DFT results

Formula  Symmetry  Case  Functional  Remark  Volume per atom [A^3/atom]  measured
Co₂GaBiO₆  R3  -  DFT (r2SCAN)  not the ground state  11  -
LaTaN₂Se  P4mm  -  PET-OMat-S (machine-learned potential)  -  19  -
kesterite Cu₂ZnSnS₄  -  -4.5% uniaxial strain along [001]  PBEsol+D3(BJ)  -  19  unstrained Cu2ZnSnS4 (I-4): volume 20.02 Å³/atom (293 K, diffraction)
HfFe₂Pd₉  P3̄m1  -  DFT (r2SCAN)  not the ground state  15  -
epsilon-Ti₂N  P4₂/mnm  -  PET-OMAD-S (machine-learned potential)  -  12  volume 12.37 Å³/atom (diffraction)
HfIrAuIn  F-43m  -  HSE12s+SOC  -  18  -
ordered Rb₀.₅Cs₀.₅AgAuP  C2  -  TM  -  31  -
Mg5S2Te3  I-4m2  -  r2SCAN+D4  -  28  -
KCuO  Cmcm  -  SevenNet-l3i5 (machine-learned potential)  -  22  KCuO (I-4m2): volume 19.82 Å³/atom (diffraction)
15R-SiC  R3m  -0.8% uniaxial strain along [11-20]  non-SCC DFTB (tight binding)  -  10  unstrained SiC (P3m1): volume 10.33 Å³/atom (diffraction)
Ca₂AgO₆I  R3  +3% uniaxial strain along [1-100]  MACE-MPA-0+D3(BJ) (machine-learned potential)  -  14  -
orthorhombic NaBF₄  -  at 4.5 GPa  PET-OMat-S (machine-learned potential)  -  11  NaBF4 (Cmcm) at ambient pressure: volume 12.11 Å³/atom (diffraction)
ordered Ga₀.₅Al₀.₅P₀.₅Sb₀.₅  Pmc2₁  -  DFT-PBEsol  -  24  -
ordered K₀.₂₅Rb₀.₇₅SrBi  I4mm  -  MACE-MPA-0 (machine-learned potential)  -  46  -
Sc2HfCo3  P4/mmm  -  DFT-PBEsol  -  15  -
YSi₂NbO₈  I4̄m2  -  TM  -  11  -
Y₃Zr  Pm3̄m  -  rev-vdW-DF2  -  29  -
AlBN₂  Cm  at 1.5 GPa  rev-vdW-DF2  -  9  -
Ce₂AuZnSi₂  P6̄m2  -  HSEsol  doubtful  22  -
Ba2AuO3  Immm  -  DFT (LDA)  -  18  -
RuPdZnGa  F4̄3m  -  DFT-PBEsol  -  13  -
K₅AuAs₂  R3̄m  -  hybrid DFT (HSE06)  -  32  K5AuAs2 (P63/mmc): volume 34.15 Å³/atom (diffraction)
Cd2Mg4SOTe4  C2  -  DFT-PBEsol  -  27  -
Nb₄Au  I4/m  -  r2SCAN+SOC  -  18  -
Cs₂LiInCl₆  P3̄m1  -0.75% uniaxial strain along [1-100]  DFT-PBEsol  -  28  unstrained Cs2LiInCl6 (R-3m): volume 28.02 Å³/atom (diffraction)
Ag2SnF6  P-31m  -  SG4  -  15  -
MnCo2Pd  P4mm  -  AM05  -  12  -
Sn₅GeSi₃C  Cm  at 1.5 GPa  optB88-vdW  -  25  -
WSn2  I4/mcm  -  DFT (r2SCAN)  -  21  -
SrAl₂O₄  P2₁/m  -  AM05  -  11  SrAl2O4 (P21): volume 13.71 Å³/atom (diffraction)
Te4SbAs3I4  Cm  -  r2SCAN+D3(BJ)  -  34  -
NbIr3  Pm-3m  +1% uniaxial strain along [110]  DFT (LDA)  -  15  unstrained NbIr3 (Pm-3m): volume 14.75 Å³/atom (diffraction)